At the PET-OMat-S (machine-learned potential) level, FeCo (space group P2_1/m) shows a volume of 11.4 Å³/atom. When FeCo (Pm-3m) is measured, the volume is 11.66 Å³/atom (diffraction). At the GGA-PBE level, the Te8S (100) surface (space group C2) (3.7 Å film) shows an electron affinity of 3.65 eV. According to PW91, HgCdSe2 (space group P3m1) (remark: doubtful: it includes the strain energy of another functional's geometry) has an energy of formation of -0.46 eV/atom. According to r²SCAN, a 2D form of TiZr2Se6 has an electron affinity of 5.29 eV. At the r²SCAN level, Zn on the Al site in Al2Ga3N5 (space group I-4m2) (10% Zn) shows a lattice constant a of 3.161 Å, a lattice constant c of 22.17 Å, a mean distance from the doped site to its 4 nearest neighbours of 2.014 Å and a change in volume per atom of 0.585 %. According to GGA-PBE, Hf on the Ti site in C54 TiSi2 (12.5% Hf) has a lattice constant a of 4.838 Å, a lattice constant b of 8.313 Å, a lattice constant c of 8.614 Å, a mean distance from the doped site to its 10 nearest neighbours of 2.750 Å and a change in volume per atom of 1.933 %. At the TPSS level, a neutral Al vacancy defect (site 2 of 5) in Al5GaN6 (space group Cm) (36-atom cell) shows a net spin moment of the cell of 3 μB and a largest spin moment on one atom of 0.473 μB. At the GGA-PBEsol level, the PtGeSe (100) surface (space group Pca2_1) (9.0 Å film) shows an electron affinity of 4.74 eV. According to GGA-PBE, SbPO4 (space group P2_1/m) has a theoretical band gap of 3.68 eV. At the GGA-PBE level, the L12 Al3Sc (111) surface (7.1 Å film) shows a work function of 4.50 eV. At the GGA-PBEsol level, a 2D form of Mo4Se3STe4 shows a theoretical band gap of 1.38 eV. According to GGA-PBEsol, the (110) surface of LaO (space group Fm-3m) (5.4 Å film) has a mean distance to the nearest neighbour of 2.467 Å, a distance between the film's outermost nuclei of 3.489 Å and a shortest distance between two atoms of 2.426 Å.